Computed values

With PBEsol, we obtain for HgYCsSe3 (space group Cmcm, no. 63) (ε_[010] = +0.75%, uniaxial) an effective mass of electrons of 0.21 m_0.
Calculations on CsPbInCl6 (space group P312) with PBEsol yield an effective mass of electrons of 1.17 m_0.
With PBEsol, we obtain for WZ InP (shear strain of +1.5% between the [0001] and [1-100] directions) an effective mass of electrons of 0.05 m_0. In experiments on InP (P63mc), the electron mass is 0.078 m_e (nanostructure, along c, magneto-photoluminescence up to 29 T).
Calculations on Ge2H6O2S (space group Cmcm, no. 63) (ε_[010] = -2.25%, uniaxial) with r2SCAN+D3(BJ) yield an effective mass of electrons of 0.77 m_0.
Calculations on NaBrF6 (space group R-3m) with rSCAN (remark: doubtful) yield an effective mass of electrons of 2.89 m_0.
Calculations on GaFeRbF6 (space group P312, no. 149) with LDA+U yield an effective mass of electrons of 0.57 m_0.
Calculations on AgAsF4 (space group Pmn21) with AM05 yield an effective mass of electrons of 0.81 m_0.
With mBJ, we obtain for 14H-SiC (space group P3m1) an effective mass of electrons of 0.51 m_0. As measured, SiC (6H, P63mc) has an electron mass of 0.69 m_e.
With PBEsol, we obtain for ecandrewsite (TiZnO3) (ε_[0001] = -0.5%, uniaxial) (remark: doubtful) an effective mass of electrons of 3.25 m_0.
With mBJ, we obtain for Pb2LaNbO6 (space group C2/m) an effective mass of electrons of 1.13 m_0.
Calculations on GaAl4N2As3 (space group I-4m2) with r2SCAN+D3(BJ) yield an effective mass of electrons of 0.23 m_0.
Calculations on Bi4CaSrO8 (space group Cm, no. 8) with r2SCAN+D3(BJ) yield an effective mass of electrons of 0.46 m_0.